{"compound": "NbN", "space_group": "Fm-3m", "method": "SevenNet-l3i5 (machine-learned potential)", "formation energy [eV/atom]": -0.90, "expt.": "NbN (hexagonal): formation enthalpy = -55.9 kcal/mol (298 K)"}
{"compound": "HfZrTi2Si4", "space_group": "Pm, No. 6", "system": "+3.6% biaxial strain in the (001) plane", "method": "PBE", "volume [Å³/atom]": 17.1}
{"compound": "KRbO8I2", "space_group": "R-3m, No. 166", "method": "PBEsol", "volume [Å³/atom]": 21.0}
{"compound": "Co3O4", "space_group": "Fd-3m", "method": "WC", "remark": "not the ground state", "largest spin moment on one atom [μB]": 2.210, "expt.": "ordered moment = 3.02 μB (normal spinel, for Co)"}
{"compound": "HfTiN2", "space_group": "P-6m2, No. 187", "method": "optB88-vdW", "remark": "doubtful: it includes the strain energy of another functional's geometry", "formation energy [eV/atom]": -1.86}
{"compound": "InGa3Al2N6", "space_group": "Cm, No. 8", "method": "PBE", "electron effective mass [m_e]": 0.19}
{"compound": "Li4PCl", "space_group": "R-3m", "system": "-4.5% biaxial strain in the (0001) plane", "method": "HSE06@PBE", "calculated smallest direct gap [eV]": 1.364}
{"compound": "WMoTe4", "space_group": "Pmn21", "system": "+1% biaxial strain in the (001) plane", "method": "PBE+D3(BJ)", "lattice constant a [Å]": 3.519, "lattice constant b [Å]": 6.358, "mean distance to the nearest neighbour [Å]": 2.741, "shortest distance from Mo to its first shell of neighbours [Å]": 2.715, "longest distance from Mo to its first shell of neighbours [Å]": 2.883}
{"compound": "wurtzite gallium arsenide", "space_group": "P63mc, No. 186", "method": "LDA", "shear modulus (Hill average) [GPa]": 45.30, "Young's modulus (Hill average) [GPa]": 112.9, "elastic constant C11 [GPa]": 141.0, "elastic constant C12 [GPa]": 48.25, "elastic constant C13 [GPa]": 31.22, "expt.": "GaAs (F-43m): shear modulus = 46.6 GPa; GaAs (zincblende, F-43m): Young's modulus = 120.4 GPa (isotropic polycrystal average)"}
{"compound": "niobium disulfide", "system": "two-dimensional (2D) nanosheet, on the lattice of VS2", "method": "PBE", "lowest optical phonon at the zone centre (negative if imaginary) [cm⁻¹]": 221.9}
{"compound": "VTa5C6", "space_group": "P-3m1, No. 164", "method": "PET-OMAD-S (machine-learned potential)", "bulk modulus [GPa]": 301}
{"compound": "CdMnSe2", "space_group": "Cm", "method": "LDA", "remark": "doubtful", "hole mass (harmonic mean over directions) [m_e]": 0.368}
{"compound": "SnPt4Se10", "system": "two-dimensional (2D) nanosheet, +3% biaxial strain in its plane", "method": "GFN1-xTB (tight binding)", "energy relative to the unstrained cell [meV/atom]": 15.77, "mean in-plane stress, positive in tension [N/m]": 2.027}
{"compound": "stannite Ag2ZnSiS4", "method": "PBE", "hole mass (harmonic mean over directions) [m_e]": 1.077}
{"compound": "Ta4WTi2C7", "space_group": "Cm, No. 8", "method": "r2SCAN", "lattice constant a [Å]": 13.64, "lattice constant b [Å]": 3.122, "lattice constant c [Å]": 7.644, "density [g/cm³]": 11.96, "mean distance to the nearest neighbour [Å]": 2.172, "β of the conventional cell [°]": 112.0}
{"compound": "VSnS3Se", "space_group": "P3m1, No. 156", "method": "r2SCAN", "remark": "doubtful: it includes the strain energy of another functional's geometry", "formation energy [eV/atom]": -0.67}